1. Ba₃Zn₄Sn₂ (C2/m): r²SCAN elastic modulus c46 -3.1 GPa
2. Sn₄(C₂O₄)(PO₄)₂ (P2₁/c): r²SCAN electron mass parallel to the a-axis 4.7 m_0
3. Fe₂TiGa (P4/mmm): r²SCAN volume per atom 13.0 Å3/atom; vs measured: Fe2TiGa (Fm-3m): volume 12.54 Å³/atom (diffraction)
4. Co₄Ni₅ (I4/mmm): r²SCAN shortest Co–Co bond length 2.42 Å, shortest Ni–Ni bond length 2.45 Å